- rhombohedral PRhF6 (R-3, rhombohedral): DFT-PBEsol electron effective mass 5.05 m_e
- tetragonal Ti2FeIr2PtAl2 (P-4m2, tetragonal): hybrid DFT (HSE06) elastic constant C13 156.9 GPa, elastic constant C33 341.6 GPa, elastic constant C44 137.7 GPa, largest spin moment on one atom 1.327 μB, Poisson's ratio (Hill average) 0.227, longitudinal speed of sound in a polycrystal 5.073 km/s
- Zn2Pd3PtSi4 (C2): r2SCAN+SOC volume 16 Å³/atom
- BaMg2Cu2 (I4/mmm): hybrid DFT (HSE06) formation energy 0.0 eV/atom
- orthorhombic WOF3 (Cmcm, orthorhombic), biaxially strained by +1.6% in the (100) plane: r2SCAN+rVV10 lattice constant b 5.602 Å, lattice constant c 5.586 Å, density 6.741 g/cm³, mean distance to the nearest neighbour 1.904 Å, shortest distance from W to its first shell of neighbours 1.852 Å, longest distance from W to its first shell of neighbours 2.101 Å
- SrLaCo2N2 (P-4m2): DFT (r2SCAN) (remark: doubtful: a missing or small moment may come from starting with too little spin, or none; without LO-TO splitting) highest zone-center phonon 766 cm-1
- cubic Ag3VTe4 (P-43m, cubic): hybrid DFT (HSE06) computed band gap 1.4 eV
- Zn3NF3 (Pm-3m): PET-MAD-S 1.6 (machine-learned potential) shear modulus (Hill average) 58.60 GPa, Young's modulus (Hill average) 153.9 GPa, elastic constant C11 217.2 GPa, elastic constant C12 97.47 GPa, elastic constant C44 57.77 GPa, Poisson's ratio (Hill average) 0.313
- tetragonal BeCN2 (I-4m2, tetragonal), uniaxially strained by -1% along [001]: DFT (LDA) volume 9 Å³/atom
- tetragonal CoPdNi2 (P4/mmm, tetragonal): hybrid DFT (HSE06) (remark: doubtful: it relaxed to a cell whose proportions differ from the given one's by over 8%) density of states within about 0.2 eV of the Fermi level 0.217 states/eV per atom, spin polarisation near the Fermi level -17.36 %, shear modulus (Hill average) 56.71 GPa, Young's modulus (Hill average) 150.8 GPa, elastic constant C11 209.4 GPa, elastic constant C12 176.6 GPa
- tetragonal Hf4RhIn (P4/mmm, tetragonal): DFT-PBEsol lowest optical phonon at the zone centre (negative if imaginary) 57.86 cm⁻¹, resistivity from phonons at 300 K (in the basal plane) 30.07 μΩ cm, resistivity from phonons at 300 K (along c) 106.5 μΩ cm, electron-phonon coupling constant λ 0.464, electrons' mean free path at 300 K 4.464 nm
- monoclinic Ag2CdSiSeTe3 (Cm, monoclinic): TASK electron effective mass 0.15 m_e
- L12 Pt3Ti (Pm-3m): hybrid DFT (HSE06) formation energy -1.0 eV/atom
- tetragonal Nb2Al (I4/mmm, tetragonal), constrained to the Nb2In lattice: hybrid DFT (HSE06) (remark: without LO-TO splitting) highest zone-center phonon 237 cm-1
- rocksalt indium nitride (Fm-3m, cubic), biaxially strained by -2.4% in the (110) plane: rSCAN volume 12 Å³/atom [experimental value: unstrained InN (P63mc): volume 15.39 Å³/atom (diffraction)]
- monoclinic magnesium orthotitanate (C2/m, monoclinic): SCAN volume 12 Å³/atom
- monoclinic Sc3HfZr2Ni6 (C2/m, monoclinic), biaxially strained by -1% in the (001) plane: DFT (r2SCAN) volume 16 Å³/atom
- tetragonal SrAgPdGe2 (I-4m2, tetragonal): DFT-PBEsol resistivity at 300 K 20 μΩ cm
- monoclinic Mg4NiRh (P2/m, monoclinic): hybrid DFT (HSE06) computed band gap 0.0 eV
- tetragonal MgAg2SiSe4 (I-42m, tetragonal), uniaxially strained by +3% along [001]: TM computed band gap 0.9 eV
- NbNiGe (P4/nmm): DFT (r2SCAN) lattice constant a 3.623 Å, lattice constant c 6.512 Å, density 8.711 g/cm³, mean distance to the nearest neighbour 2.466 Å, shortest distance from Ni to another atom 2.366 Å
- trigonal silicon carbide (P3m1, trigonal), biaxially strained by +1.5% in the (11-20) plane: DFT (r2SCAN) volume 11 Å³/atom [experimental value: unstrained SiC (R3m): volume 10.33 Å³/atom (diffraction)]
- trigonal WMo2S5Te (P3m1, trigonal): r2SCAN+D3(BJ) formation energy -0.9 eV/atom
- monoclinic YSc2In2N5 (C2/m, monoclinic): DFT-PBEsol hole mass (harmonic mean over directions) 0.646 m_e, shear modulus (Hill average) 109.1 GPa, Young's modulus (Hill average) 273.7 GPa, Poisson's ratio (Hill average) 0.254, longitudinal speed of sound in a polycrystal 7.177 km/s
- monoclinic AlGaTe3 (Cc, monoclinic): TPSSh computed band gap 1.1 eV
- monoclinic KTlCu4Nb2S8 (Pm, monoclinic): r2SCAN+SOC formation energy -0.9 eV/atom
- tetragonal Y3ZnHgIn (I4/mmm, tetragonal): hybrid DFT (HSE06) formation energy -0.5 eV/atom
- monoclinic CaZrTi2O7 (C2, monoclinic): SOGGA (remark: doubtful: it includes the strain energy of another functional's geometry) formation energy -3.2 eV/atom [experimental value: CaZrTi2O7 (zirconolite, C2/c): formation enthalpy -3713.8 kJ/mol (298.15 K, oxide melt solution calorimetry)]
- La2SH4 (R-3m), on the lattice of Ac2SH4: DFT (r2SCAN) static dielectric constant 19
- LaZn2Sb (P4/mmm): HSE12s lowest optical phonon at the zone centre (negative if imaginary) 29.10 cm⁻¹
- orthorhombic SiGe (Fmmm, orthorhombic), pressure: 3 GPa: DFT (LDA) computed band gap 0.0 eV [experimental value: Si0.5Ge0.5 (alloy, amorphous): optical gap 1.43 eV (film, hydrogenated a-Si,Ge:H, about 50 at.% Ge, magnetron sputtered, Tauc plot)]
- monoclinic indium tantalate (C2/m, monoclinic), constrained to the InVO4 lattice: DFT-PBEsol (remark: without LO-TO splitting) highest zone-center phonon 1021 cm-1 [experimental value: unstrained InTaO4 (P2/c): highest zone-centre phonon 829 cm⁻¹ (powder, Raman scattering)]